How well do first-principles methods describe Li2In2SiSe6 (Cc)?

Density
- calculated, r²SCAN+rVV10: 4.47 g/cm³
- calculated, r2SCAN: 4.35 g/cm³
- expt.: 4.489 g/cm³ (monoclinic, from X-ray cell)

Volume
- calculated, PBE0: 25.88 Å³/atom
- calculated, PBEsol: 24.86 Å³/atom
- calculated, revPBE+D3: 23.74 Å³/atom
- calculated, r²SCAN+D4: 25.33 Å³/atom
- calculated, r2SCAN: 25.84 Å³/atom
- calculated, r²SCAN+D3: 25.05 Å³/atom
- calculated, HSE06+D3: 23.74 Å³/atom
- calculated, LDA: 23.77 Å³/atom
- calculated, BEEF-vdW: 26.78 Å³/atom
- calculated, PBE: 26.53 Å³/atom
- calculated, rVV10: 26.05 Å³/atom
- calculated, HSE06: 25.95 Å³/atom
- calculated, rev-vdW-DF2: 25.36 Å³/atom
- calculated, vdW-DF3-opt2: 25.11 Å³/atom
- expt.: 25.07 Å³/atom (296 K, diffraction)

Band gap
- calculated, B3LYP, on the r²SCAN+rVV10 structure: 2.79 eV
- calculated, r²SCANh: 2.58 eV
- calculated, HSE06: 2.46 eV
- calculated, r2SCAN: 1.99 eV
- calculated, rev-vdW-DF2: 1.36 eV
- calculated, GLLB-SC, on the r²SCAN+rVV10 structure: 2.95 eV
- calculated, LAK, on the r²SCAN+rVV10 structure: 2.27 eV
- calculated, G0W0 from PBE, on the r²SCAN+rVV10 structure: 2.76 eV
- calculated, PBEsol: 1.45 eV
- calculated, PBE0: 3.18 eV
- calculated, TASK, on the r²SCAN+rVV10 structure: 2.79 eV
- calculated, LDA: 1.38 eV
- calculated, mTASK, on the r²SCAN+rVV10 structure: 3.18 eV
- calculated, PBE: 1.49 eV
- expt.: 2.54 eV (powder)